Calculated properties

Task: estimate the r2SCAN+rVV10 result for KTeF₅ in Cm.
Answer: volume 15.9 Å³/atom
In experiments on KTeF5 (Pbcm), the volume is 17.48 Å³/atom (diffraction).

Task: estimate the r2SCAN meta-GGA result for the niobium oxide NbO in Pm3̄m.
Answer: flat-surface solar absorptance 42 % and T_vis (daylight, 200 nm thick film) 0.0 %